{"formula": "WS2", "sg": "P63/mmc", "case": "ultrathin sheet, 1 layer", "xc": "DFT-LDA", "remark": "doubtful: it includes the strain energy of another functional's geometry", "formation energy [eV per atom]": -0.99}
{"formula": "lautite (CuAsS)", "case": "(010) facet, 3.8 Å film", "xc": "DFT (PBE)", "DOS near EF (about ±0.2 eV) [states/eV per atom]": 0.177}
{"formula": "HfSnO4", "sg": "Cmmm", "case": "(010) surface, 13.8 Å film", "xc": "DFT (PBE)", "specific surface energy [J/m^2]": 1.09}
{"formula": "W3Se4S2", "case": "ultrathin sheet", "xc": "DFT (PBE)", "remark": "doubtful: it includes the strain energy of another functional's geometry", "enthalpy of mixing from the two-dimensional end members WSe2 and WS2 of the same structure type [meV/atom]": -2.026}
{"formula": "TiSi", "sg": "Cmmm", "case": "(010) facet, 6.2 Å film", "xc": "PET-OMat-S (machine-learned potential)", "specific surface energy [J/m^2]": 1.02}
{"formula": "ZrP2", "sg": "Pnma", "case": "(010) facet, 3.5 Å film", "xc": "DFT (PBE)", "specific surface energy [J/m^2]": 1.03}
{"formula": "Ga3PAsSb", "sg": "P3m1", "case": "neutral V(Ga) defect (next to 3 As and 1 Sb), 24-atom cell", "xc": "DFT (r2SCAN)", "remark": "doubtful", "total spin moment per cell [μ_B]": 0.222, "highest spin moment of any atom [μ_B]": 0.024}
{"formula": "zinc-blende CdTe", "sg": "F-43m", "xc": "Stillinger-Weber (force field)", "volume [Å³/atom]": 34.4, "experiment": "volume 34.01 Å³/atom (diffraction)"}
{"formula": "Li6ZnCl8", "sg": "Fm-3m", "case": "neutral V(Cl) defect (6-fold site), 30-atom cell, from the pure elements", "xc": "DFT (PBE)", "E_f [eV]": 4.57}
{"formula": "MoGeSi", "sg": "Fdd2", "xc": "r2SCAN+rVV10", "DOS near EF (about ±0.2 eV) [states/eV per atom]": 0.236}
{"formula": "Nb2C", "sg": "P-3m1", "xc": "DFT (PBE)", "DOS near EF (about ±0.2 eV) [states/eV per atom]": 0.458}
{"formula": "BaNCSCl", "sg": "P21/m", "case": "neutral N-on-C antisite, 30-atom cell", "xc": "DFT (PBEsol)", "theoretical max. energy gap near EF [eV]": 1.157, "theoretical occupied-unoccupied gap [eV]": 0.857}
{"formula": "Ga3Al2As4Sb", "sg": "Cm", "case": "Si(Ga) defect (site 3 of 3), 1 in 9", "xc": "DFT (r2SCAN)", "theoretical occupied-unoccupied gap [eV]": 0.000}
{"formula": "Ba2YNbO6", "sg": "Fm-3m", "case": "(110) surface, 11.9 Å film", "xc": "SevenNet-0+D3(BJ) (machine-learned potential)", "specific surface energy [J/m^2]": 1.42}
{"formula": "Ta3CN2", "sg": "Amm2", "case": "(010) facet, 13.5 Å film", "xc": "WC", "work function [eV]": 4.37}
{"formula": "Ba2YTaO6", "sg": "Fm-3m", "case": "(110) surface, 6.0 Å film", "xc": "PET-OMat-S (machine-learned potential)", "specific surface energy [J/m^2]": 1.17}
{"formula": "In2GaAlSb2As2", "sg": "Cm", "xc": "DFT (PBEsol)", "average bond length from Sb to its 4 closest atoms [Å]": 2.719, "average bond length from As to its 4 closest atoms [Å]": 2.574}
{"formula": "CoNiGeSi", "sg": "P21/m", "case": "(001) facet, 17.5 Å film", "xc": "DFT (r2SCAN)", "work function [eV]": 4.61}
{"formula": "NbWSSe3", "sg": "P3m1", "case": "neutral W(Se) defect (site 2 of 3), 24-atom cell, from the pure elements", "xc": "vdW-DF2", "remark": "doubtful: it includes the strain energy of another functional's geometry", "E_f [eV]": 4.17}
{"formula": "Ge3Si3N8", "sg": "Cc", "case": "S(N) defect (site 1 of 8), 1 in 16", "xc": "DFT (PBE)", "a [Å]": 8.211, "unit-cell edge length b [Å]": 14.17, "c lattice constant [Å]": 5.909, "mean dopant–neighbour distance over the 3 closest atoms [Å]": 2.222, "volumetric strain based on volume per atom [%]": 4.861}
{"formula": "WMoN2", "sg": "P63/mmc", "case": "neutral W vacancy, 32-atom cell, from the pure elements", "xc": "SevenNet-0 (machine-learned potential)", "E_f [eV]": 0.66}
{"formula": "Sc2GaAlN4", "sg": "P4/mmm", "case": "(110) surface, 10.8 Å film", "xc": "hybrid DFT (HSE06)", "E_vac − E_VBM [eV]": 4.39}
{"formula": "monoclinic HfO2", "sg": "P21/c", "xc": "DFT (PBE)", "volume [Å³/atom]": 11.8, "experiment": "volume 11.53 Å³/atom (diffraction)"}
{"formula": "Si8C7Ge", "sg": "Pm", "case": "B substituting for Si (site 1 of 8), 1 in 16", "xc": "DFT (r2SCAN)", "substitutional energy [eV]": 0.75}
{"formula": "MgZnO2", "sg": "Cmmm", "xc": "DFT (PBEsol)", "a [Å]": 7.752, "unit-cell edge length b [Å]": 7.801, "c lattice constant [Å]": 3.278, "crystal density [g/cc]": 4.078, "average nearest-neighbor distance [Å]": 1.948, "average bond length from Mg to its 4 closest atoms [Å]": 1.971}
{"formula": "Hf4ZrSe9Te", "sg": "P3m1", "case": "neutral V(Se) defect (site 5 of 9), 45-atom cell", "xc": "DFT (PBEsol)", "remark": "doubtful", "DOS near EF (about ±0.4 eV) [states/eV per atom]": 0.230}
{"formula": "CoAl", "sg": "C2/m", "case": "(001) facet, 3.9 Å film", "xc": "DFT (PBEsol)", "work function [eV]": 4.35}
{"formula": "VNiSi", "sg": "F-43m", "case": "(110) facet, 7.8 Å film", "xc": "DFT (r2SCAN)", "remark": "doubtful", "work function [eV]": 4.75}
{"formula": "NbAs", "sg": "I41md", "case": "(110) facet, 4.9 Å film", "xc": "SevenNet-0 (machine-learned potential)", "specific surface energy [J/m^2]": 1.14}
{"formula": "Sn3SiO8", "sg": "R-3", "case": "Cl(O) defect (next to 3 Sn), 1 in 16", "xc": "DFT (PBE)", "a [Å]": 7.345, "c lattice constant [Å]": 8.987, "mean dopant–neighbour distance over the 3 closest atoms [Å]": 2.461, "volumetric strain based on volume per atom [%]": 11.96}
{"formula": "SnO2", "sg": "I4/m", "xc": "rigid-ion Morse (force field)", "volume [Å³/atom]": 15.1, "experiment": "SnO2 (P42/mnm): volume 11.92 Å³/atom (diffraction)"}
{"formula": "YCl", "sg": "R-3m", "case": "sheet, 1 layer", "xc": "r2SCAN+D3(BJ)", "DOS near EF (about ±0.2 eV) [states/eV per atom]": 1.798}